DFT results

Na2Ti3O7 (P21/m), on the r2SCAN structure; r2SCANh; calculated energy band gap: 4.48 eV; vs measured: optical gap = 3.7 eV (pristine, undoped, UV-vis diffuse reflectance)
double perovskite Cs₂NaFeCl₆, on the r2SCAN+U+rVV10 structure; PBE0; calculated energy band gap: 3.87 eV; vs measured: optical gap = 2.1 eV (roughly, at room temperature, by optical absorption and photoluminescence, on a single crystal)
orthorhombic Tl₂Cu₂SnS₄ (Ibam); HSEsol; calculated energy band gap: 0.98 eV; vs measured: band gap = 1.4 eV (powder)
Y-211 (BaY₂CuO₅); HSE06+D3; calculated energy band gap: 3.82 eV
orthorhombic Ca₂Ge, on the r2SCAN structure; evGW0; calculated energy band gap: 1.04 eV
rhombohedral LuFe₂O₄ (R-3m); DFT-HSE06; calculated energy band gap: 1.33 eV; vs measured: optical gap = 0.5 eV (roughly, the onset of charge transfer from Fe²⁺ to Fe³⁺, at an unstated temperature, from optical transmittance, on a single crystal)
tetragonal TlGaTe₂ (I4/mcm); MS2; calculated energy band gap: 0.38 eV; vs measured: band gap = 0.84 eV (thermal gap from electrical transport)
monoclinic Li(H₂SeO₃)(HSeO₃) (Pc); MS2; calculated energy band gap: 4.64 eV; vs measured: optical gap = 4.9 eV (single crystal, 293 K, optical absorption edge)
MnPSe3 (R-3); revTPSS (remark: it relaxed far from the starting structure); calculated energy band gap: 1.17 eV; vs measured: optical gap = 2.27 eV (at an unstated temperature, by optical absorption)
orthorhombic Ba₃Dy₂P₄S₁₆ (Pbcn); r2SCAN0 (remark: 4f levels left out); calculated energy band gap: 4.38 eV
monoclinic KBaB₅O₉ (P2₁/c), on the r2SCAN structure; G0W0@HSE06; calculated energy band gap: 8.68 eV
ilmenite FeTiO₃ (R-3), on the r2SCAN+U structure; DFT-HSE06; calculated energy band gap: 2.53 eV